Calculated properties

According to optB86b-vdW, CoFeTiSi (#93) (remark: doubtful: it includes the strain energy of another functional's geometry) has a total energy with respect to the F-43m-ordered phase of 142.8 meV/atom. At the DFT-r2SCAN level, zincblende MgS shows a volume per atom of 22.7 A^3/atom. When MgS (Fm-3m) is measured, the volume is 17.61 Å³/atom (diffraction). At the DFT-r2SCAN level, Al7Sb5As2 (R3m) (-2% biaxial strain in the (0001) plane) shows a harmonic average of the effective mass of holes over crystal directions of 0.268 m₀, a strain energy of 9.431 meV/atom and a mean in-plane stress σ∥ (positive = tensile) of -2.811 GPa. According to DFT-PBEsol, AlPdGd (#62) has a ΔEf of -0.87 eV/atom.